First-principles data

GGA-PBEsol run on octalithium plumbate (space group R3̄), at p = 2.5 GPa finished: volume = 9.0 Å³ per atom [experiment: Li8PbO6 (R-3) at ambient pressure: volume 9.24 Å³/atom (diffraction)]
GFN1-xTB (tight binding) run on zincblende indium phosphide (space group F4̄3m) finished: Vickers hardness (empirical estimate) = 3.926 GPa, longitudinal speed of sound in a polycrystal = 4.756 km/s, transverse speed of sound in a polycrystal = 2.393 km/s, elastic Debye temperature = 267.4 K [experiment: Knoop hardness 5.4 GPa, longitudinal speed of sound 5.13 km/s, transverse speed of sound 3.08 km/s, Debye temperature 425 K]
GGA-PBE run on TiWCN (space group Cm) (remark: doubtful: it includes the strain energy of another functional's geometry) finished: formation energy = -0.68 eV per atom
GGA-PBE run on MgHgS₂ (space group R3m) (remark: without LO-TO splitting) finished: highest zone-center phonon frequency = 316 cm⁻¹
GGA-PBEsol run on W₂MoSi₆ (space group C222), +3% equibiaxial strain in (001), other strain components zero finished: energy relative to the unstrained cell = 35.65 meV/atom, mean in-plane stress, positive in tension = 13.33 GPa
GGA-PBE run on CuPt-ordered In2PAs (space group R3m), +3% biaxial strain in the (0001) plane (remark: without LO-TO splitting) finished: highest zone-center phonon frequency = 285 cm⁻¹
GGA-PBE run on high quartz (silica), +2% equibiaxial strain in (112̄0), other strain components zero (remark: doubtful) finished: hole mass (harmonic mean over directions) = 2.855 m_e
GGA-PBEsol run on ZrVCN (space group P4/mmm) (remark: doubtful) finished: volume = 10.5 Å³ per atom
optB88-vdW run on zirconium silicate (space group F4̄3m) finished: mean electron effective mass = 0.52 electron masses
MACE-MPA-0 (machine-learned potential) run on tetragonal BaNi₂As₂, +0.75% equibiaxial strain in (001) finished: volume = 20.3 Å³ per atom
r²SCAN run on mercury indium sulfide (space group P4̄2m) finished: hole mass (harmonic mean over directions) = 0.494 m_e
MACE-MPA-0 (machine-learned potential) run on Au₂CuGe₃ (space group P3̄m1), +1.5% equibiaxial strain in (0001) finished: volume = 19.2 Å³ per atom
DFT-LDA run on orthorhombic perovskite cadmium titanate (space group Pnma) finished: calculated smallest direct gap = 2.149 eV [experiment: band gap 2.8 eV (powder, diffuse reflectance)]
GLLB-SC run on Li₆Hf₂O₇ (space group C2/c), +3% equibiaxial strain in (001) finished: calculated band gap = 7.80 eV
DFT-LDA run on Fe₃Zn (space group Pm3̄m) finished: net magnetic moment = 1.44 μB per atom
r²SCAN run on InB2N3 (space group Cm) finished: calculated band gap = 2.70 eV
GGA-PBEsol run on Co₂Ni₂AlSi₇ (space group Fmm2) (remark: doubtful: it includes the strain energy of another functional's geometry) finished: formation energy = -0.55 eV per atom
GGA-PBE run on CdB4Ge (space group Pmmm) finished: density of states within about 0.2 eV of the Fermi level = 0.251 states/eV per atom
r2SCANh run on hafnium silicate (space group P4̄2₁m) finished: calculated smallest direct gap = 4.636 eV
r²SCAN run on Hf₂ZrTiO₈ (space group C222), +1.6% [001] uniaxial strain, lateral dimensions fixed finished: mean distance to the nearest neighbour = 2.020 Å, shortest distance from Ti to its first shell of neighbours = 1.972 Å, longest distance from Ti to its first shell of neighbours = 2.043 Å
GGA-PBE run on CoCuSbP (space group P3m1), -1% biaxial strain in the (11-20) plane finished: lattice constant a = 3.673 Å, lattice constant c = 5.373 Å, density = 7.208 g/cm³, mean distance to the nearest neighbour = 2.367 Å, shortest distance from Co to its first shell of neighbours = 2.269 Å, longest distance from Co to its first shell of neighbours = 2.568 Å
GGA-PBE run on Ru₆BSi₂ (space group P6̄2m) finished: formation energy = -0.26 eV per atom
GGA-PBE run on D03 TaW₃ finished: density of states within about 0.2 eV of the Fermi level = 0.396 states/eV per atom, mean Fermi velocity = 7.556 10⁵ m/s
AM05 run on Zn3CdSn2O8 (space group Pm), -3.6% uniaxial strain along [001], other dimensions held finished: hole mass (harmonic mean over directions) = 1.484 m_e